Computed values

pyrochlore neodymium zirconate | an optimally tuned hybrid (remark: 4f levels left out) | calculated energy gap: 5.8 eV
Tl2PbZrSe4 in C2/c | r2SCAN+rVV10 | mean atomic volume: 28 A^3/atom; vs experiment: volume = 27.93 Å³/atom (296 K, diffraction)
Tb4GeSi3 in Pmm2, #25, gap: HSE06, wavelength: 365, period: 100, width: 30, height: 225 | r2SCAN, with independent particles | film RI at 365 nm: 2.96 | extinction coefficient k of the film at 365 nm: 2.44
Ni4CuAl3 intermetallic in P4/mmm, #123 | r2SCAN meta-GGA | mass per unit volume: 6.87 g/cm³ | formation energy ΔE_cp relative to the most competing phases: 24 meV atom⁻¹ | atomisation energy per atom: 4.66 eV atom⁻¹ | DOS at the Fermi level: 0.47 per eV per atom
Ni7Sn8 intermetallic in P2/m, #10 | r2SCAN meta-GGA | ΔH_f: -0.2 eV atom⁻¹
TiV3 intermetallic in Cmmm, #65 | GGA-PBEsol | mean atomic volume: 14 A^3/atom
yttrium nickel germanide (Y2NiGe6) in Amm2, #38 | r2SCAN, for the best-conducting or the mean polarisation (remark: above a zero of ε1 at 0.79 eV that is too damped to count) | lowest plasmon energy (best-conducting or mean polarization): 16.06 eV
Ga3SiCN3 in P3m1, #156 | r2SCAN meta-GGA | ΔH_f: -0.6 eV atom⁻¹
cerium monoxide (CeO) in Fm-3m, #225 | r2SCAN meta-GGA | mass per unit volume: 8.24 g/cm³ | formation energy ΔE_cp relative to the most competing phases: -34 meV atom⁻¹ | atomisation energy per atom: 6.49 eV atom⁻¹ | DOS at the Fermi level: 0.67 per eV per atom; vs experiment: density = 7.9 g/cm³
Mg3Ge9B36C in R3m | HSEsol | ΔH_f: -0.1 eV atom⁻¹
erbium nickel hydride (ErNi5H6) in P3m1, #156 | r2SCAN meta-GGA | average interband ε_2 from 800 to 2500 nm: 33.4 | spectrally averaged (700–1350 nm) volume-normalised absorption of a small nanosphere in water: 7.4 μm² per μm³ | spectrally averaged (400–700 nm) volume-normalised absorption of a small nanosphere in water: 24.7 μm² per μm³
Ta2PtBe2 intermetallic in P4/mbm, #127, (101) surface plane | r2SCAN meta-GGA | E_surf: 3.2 J/m²